First-principles data

Mo8O23 [P2/c, No. 13] / r²SCAN+U / volume 14.3 Å³/atom; vs lab value: volume = 14.21 Å³/atom (diffraction)
Li9NiCo5Si5O20 [Pc, No. 7] / r²SCAN+U / volume 10.2 Å³/atom